Simulation summary

Zr2VS4Se2 [P3m1] was studied in r²SCAN+D3(BJ), where its mean density of states in a window of roughly ±0.2 eV centred on EF equals 0.222 states/eV per atom, its electron spin polarization in an energy window around EF equals 16.08 % and its maximum site-projected spin moment equals 1.218 Bohr magnetons.
Within DFT-PBEsol, Co2Pt [Cmcm] is found to have a mean density of states in a window of roughly ±0.2 eV centred on EF of 0.762 states/eV per atom, an electron spin polarization in an energy window around EF of -60.91 %, a maximum site-projected spin moment of 1.750 Bohr magnetons, an E_MAE (easy axis > 0) of 0.540 meV atom⁻¹, a uniaxial magnetocrystalline anisotropy constant Ku (positive for easy axis) of 7.154 MJ/m³ and an orbital magnetic moment of the most magnetic element of 0.052 Bohr magnetons.
intermetallic Ta5Cr4Mo [P4/mmm] (keeping the Ta5W4Mo lattice) was studied in DFT-PBEsol, where its mean density of states in a window of roughly ±0.2 eV centred on EF equals 1.109 states/eV per atom.
Within DFT-PBEsol, BaRh3Pb2 [P6/mmm] is found to have a mean density of states in a window of roughly ±0.2 eV centred on EF of 0.466 states/eV per atom, a G_VRH of 54.88 GPa, a Young's modulus E in the Hill approximation of 140.6 GPa, a single-crystal elastic constant C11 of 155.5 GPa, a single-crystal elastic constant C12 of 50.77 GPa and a single-crystal elastic constant C13 of 89.24 GPa.
Within r²SCAN+D4, intermetallic LuAu2 [P6/mmm] (+1.2% strain applied along the [0001] axis) is found to have a mean density of states in a window of roughly ±0.2 eV centred on EF of 0.565 states/eV per atom, a Fermi velocity averaged over the Fermi surface of 6.217 10⁵ m/s, an elastic strain energy of 1.154 meV atom⁻¹ and an axial stress under uniaxial loading (tensile positive) of 1.382 GPa.
Experimentally, Ni3Al (L1_2, Pm-3m) has a shear modulus of 77.3 GPa. Experimentally, Ni3Al (cubic L12, Pm-3m) has a Young's modulus of 203.1 GPa (ceramic, 300 K). Ni3Al [I4/mmm] was studied in DFT-PBEsol, where its mean density of states in a window of roughly ±0.2 eV centred on EF equals 1.236 states/eV per atom, its Fermi velocity averaged over the Fermi surface equals 1.858 10⁵ m/s, its G_VRH equals 76.85 GPa, its Young's modulus E in the Hill approximation equals 204.5 GPa, its single-crystal elastic constant C11 equals 275.0 GPa and its single-crystal elastic constant C12 equals 141.4 GPa.
intermetallic AlRh [C2/m] was studied in DFT (LDA), where its mean density of states in a window of roughly ±0.2 eV centred on EF equals 0.520 states/eV per atom.
Within SG4, magnesium scandium arsenide (Mg2ScAs2) [P-3m1] ((10-10)-plane biaxial strain: -1%) is found to have a mean density of states in a window of roughly ±0.2 eV centred on EF of 0.435 states/eV per atom.
Within DFT-PBEsol, hafnium thallium carbide (Hf2TlC) [P6_3/mmc] (uniaxially strained by +3% along [0001], zero transverse strain) is found to have a mean density of states in a window of roughly ±0.2 eV centred on EF of 0.242 states/eV per atom, an elastic strain energy of 10.26 meV atom⁻¹ and an axial stress under uniaxial loading (tensile positive) of 6.837 GPa.
Measurements on YbMn2Ge2 (I4/mmm) find an ordered moment of 3.03 μB (for Mn, at 10 K, by neutron diffraction, on a powder). ytterbium manganese germanide (YbMn2Ge2) [I4/mmm] ((001)-plane biaxial strain: +1.6%) was studied in DFT-PBEsol (remark: not the ground state; 4f moments left out), where its mean density of states in a window of roughly ±0.2 eV centred on EF equals 0.595 states/eV per atom, its electron spin polarization in an energy window around EF equals -31.74 %, its maximum site-projected spin moment equals 2.123 Bohr magnetons, its elastic strain energy equals 3.898 meV atom⁻¹ and its ⟨σ∥⟩ (tension positive) equals 2.581 GPa.
intermetallic Y3Ni2Ag3 [P-62m] was studied in DFT (r2SCAN) (remark: doubtful: the average over energy may be far from the value at the Fermi level itself, and can even change the other way), where its mean density of states in a window of roughly ±0.2 eV centred on EF equals 0.682 states/eV per atom.
Within mTASK, tungsten niobium sulfide (WNb2S6) [P-6m2] (P = 1 GPa) is found to have a mean density of states in a window of roughly ±0.2 eV centred on EF of 0.533 states/eV per atom.